Computed values

Q: What does AM05 give for Se5TaV (space group No. 107)?
A: The computed electronic band gap is 0.00 eV.

Task: estimate the PET-OMat-S (machine-learned potential) result for a 2D sheet of Pb2SSe (-2% uniaxial strain in its plane, at right angles to a shortest lattice vector) (remark: without LO-TO splitting).
Answer: highest optical phonon frequency at Γ 236 1/cm

Q: What does PBE give for HfS4Sn (space group No. 74) (-2.25% biaxial strain in the (010) plane)?
A: The length of lattice vector a is 7.170 Å, the b-axis lattice constant is 7.536 Å, the c-axis lattice parameter is 10.39 Å, the density is 5.034 g/cm^3, the mean NN distance is 2.564 Å and the shortest Sn nearest-neighbour distance is 2.590 Å.

Task: estimate the PBE result for O6Si2Sn (space group No. 5) (-0.5% uniaxial strain along [100]).
Answer: length of lattice vector a 9.316 Å, b-axis lattice constant 4.967 Å, c-axis lattice parameter 5.776 Å, density 3.366 g/cm^3, mean NN distance 1.669 Å and shortest Si nearest-neighbour distance 1.630 Å

Q: What does PBEsol give for Fe3InO6 (space group No. 146) (remark: doubtful)?
A: The electron effective mass m* is 3.50 m_0.

Q: What does WC give for KN2NaPb (space group No. 115) (+0.75% uniaxial strain along [110]) (remark: doubtful)?
A: The mean density of states in a window of roughly ±0.2 eV centred on E_F is 0.171 states/eV per atom.

Q: What does PBEsol+D3 give for AlInSb2 (space group No. 160) (remark: without LO-TO splitting)?
A: The highest optical phonon frequency at Γ is 318 1/cm.

Q: What does PBE give for CO4Si (space group No. 216) (remark: doubtful)?
A: The harmonic average of the effective mass of holes over crystal directions is 1.435 m_0.

Q: What does PBEsol give for cubic SrTiO3 (space group Pm-3m)?
A: The modulus of rigidity (Hill average) is 117.4 GPa, the Young's modulus E in the Hill approximation is 290.6 GPa, the ΔE relative to Amm2 is 0.13 meV/atom, the Poisson's ratio (Voigt–Reuss–Hill average) is 0.238 and the v_L (polycrystal) is 8.140 km/s.
Experimentally, SrTiO3 (Pm-3m) has a shear modulus of 117 GPa (perovskite, isotropic aggregate value), a Young's modulus of 285 GPa, a Poisson's ratio of 0.236 and a longitudinal speed of sound of 8.029 km/s (perovskite, cubic, 298 K, Hill average of single-crystal constants, ultrasonic pulse).

Q: What does PET-MAD-S 1.6 (machine-learned potential) give for MoWO6 (space group P4mm) (+1.5% uniaxial strain along [100])?
A: The cell volume per atom is 14.1 A^3/atom.

Task: estimate the PBEsol result for Cu2SeTe (space group No. 187) (-0.8% uniaxial strain along [0001]) (remark: without LO-TO splitting).
Answer: highest optical phonon frequency at Γ 194 1/cm

Task: estimate the r2SCAN+rVV10 result for Pb4S2SeTe (space group No. 6) (+1.5% biaxial strain in the (100) plane).
Answer: electron effective mass m* 0.35 m_0

Q: What does PBE give for rock salt silver chloride (remark: without LO-TO splitting)?
A: The highest optical phonon frequency at Γ is 92 1/cm.
Experiment gives AgCl (Fm-3m) a highest zone-centre phonon of 105 cm⁻¹ (290 K, far-infrared reflection).

Q: What does PBE give for K2La2O10Zr3 (space group No. 139)?
A: The formation energy is -3.11 eV/atom.

Q: What does SevenNet-0 (machine-learned potential) give for CdZnSiO4 (space group Imma)?
A: The bulk elastic modulus is 147 GPa.

Task: estimate the LDA result for WReS2Se2 (space group P-6m2) (at 2 GPa).
Answer: magnetic moment 0.00 μB per atom